First-principles data

We ran DFT-LDA on SnGeSi4 (Cm) and found that its density of electronic states g(E) within roughly 0.4 eV on either side of the Fermi level is 0.044 states/eV per atom.
We ran GGA-PBE on a Cu dopant on a Zn site (site 2 of 3) in MgCd2Zn3O6 (P3m1) (1/9 substitution) and found that its lattice constant a is 3.390 Å, its c-axis lattice parameter is 16.64 Å, its average bond length at the dopant site (4 nearest neighbors) is 2.027 Å and its relative change in volume per atom is -0.123 %.
We ran GGA-PBEsol on a neutral Si-on-Ge antisite defect in Ge3Si3N8 (P-6) (periodic cell with 28 atoms) and found that its mean outward displacement of first-shell atoms from the defect site is -0.079 Å and its maximum atomic displacement in the host lattice is 0.086 Å.
We ran GGA-PBEsol on L12 Fe3Ni (Pm-3m) and found that its E_form is 0.06 eV atom⁻¹.
When a Sr dopant on a Sc site (site 1 of 2) in Sc2InAlN4 (P2/m) (biaxially strained by -0.5% in the ordered crystal's own (001) plane, 1 out of 8) is calculated with MACE-MPA-0 (machine-learned potential), the energy of substitution is 4.84 eV.
When hafnium zirconate (HfZrO4) (Pmmn) is calculated with HSE06@PBE, the calculated smallest direct gap is 6.236 eV.
In experiments on Cu2O (Pn-3m), the band gap is 2.1 eV (direct). When red copper oxide (Cu2O) (Pn-3m) is calculated with HSE, the calculated band gap is 1.93 eV.
When the CdZn4Te5 (11-20) surface (R3m) (8.7 Å thick layer) is calculated with PET-OMAD-S (machine-learned potential), the surface energy γ is 0.28 J/m^2.
In the lab, GeTe (Fm-3m) shows a volume of 27.16 Å³/atom (diffraction). We ran PET-OMAD-S (machine-learned potential) on rhombohedral germanium(II) telluride and found that its atomic volume is 26.1 Å^3/atom.
When a neutral Al interstitial in GaAlN2 (Cm) (36-atom cell) is calculated with DFT-LDA, the total magnetic moment per cell is 0.997 Bohr magnetons and the max. atomic spin moment m_s is 0.443 Bohr magnetons.
When a neutral Cu monovacancy (site 1 of 2) in MgCu2GeTe4 (I-4) (32-atom supercell, elemental reference states) is calculated with GGA-PBEsol, the formation energy is 0.44 eV.
When a F dopant on an O site (next to 1 Sn) in Pb2TiSnO6 (I4mm) (with 8.33% fluorine) is calculated with mBJ, the total magnetic moment per cell is 1 Bohr magnetons and the max. atomic spin moment m_s is 0.372 Bohr magnetons.
In experiments on In2O3 (bixbyite, Ia-3), the formation enthalpy is -926 kJ/mol. We ran GGA-PBEsol on diindium trioxide (In2O3) (C2/m) and found that its E_form is -1.60 eV atom⁻¹.
When the (100) surface of MgSiO3 (C2/m) (10.3 Å film) is calculated with GGA-PBE (remark: doubtful: it includes the strain energy of another functional's geometry), the surface energy γ is 0.84 J/m^2.
We ran GGA-PBE on a neutral O vacancy (4-fold site) in M'-YTaO4 (P2/c) (24-atom cell, from the pure elements) and found that its formation energy is 5.87 eV.
As measured, BN (hexagonal, trilayer, P63/mmc) has a band gap of 6.2 eV (few layers, doped, 3 layers, 4.7 K, scanning tunnelling spectroscopy). We ran HSE06@PBE on an ultrathin sheet of boron nitride (BN) (Fmm2) (5-layer) and found that its calculated band gap is 5.62 eV.
When a sheet of MoS2 is calculated with HSE, the EA is 4.00 eV.
We ran PET-OMat-S (machine-learned potential) on Pb3SiSn4 (Cm) and found that its E_form is 0.20 eV atom⁻¹.
We ran PET-OMat-S (machine-learned potential) on TiNbGe2 (Cmmm) and found that its E_form is -0.33 eV atom⁻¹.
We ran GGA-PBE on a W dopant on a Nb site in niobium diantimonide (NbSb2) (C2/m) (with 16.7% tungsten) and found that its density of electronic states g(E) within roughly 0.4 eV on either side of the Fermi level is 0.314 states/eV per atom.
We ran WC on a neutral P monovacancy (next to 3 Al and 1 Ga) in GaAlP2 (P3m1) (periodic cell with 36 atoms) (remark: doubtful) and found that its total magnetic moment per cell is 0.247 Bohr magnetons and its max. atomic spin moment m_s is 0.061 Bohr magnetons.
When a neutral O monovacancy (next to 1 Cd, 1 Mg and 2 Sn) in Mg2CdSnO4 (Pm) (periodic cell with 32 atoms) is calculated with HSE06@PBE, the calculated widest gap in the density of states around E_F is 0.860 eV and the calculated E_gap (HOMO-LUMO) is 0.860 eV.
When a sheet of Sn2Ge2H (with F for the outermost H) is calculated with rVV10, the E_vac − E_F is 7.41 eV.
When the WC-type vanadium(III) nitride (11-20) surface (P-6m2) (6.9 Å thick layer) is calculated with GGA-PBEsol, the density of electronic states g(E) within roughly 0.2 eV on either side of the Fermi level is 0.701 states/eV per atom.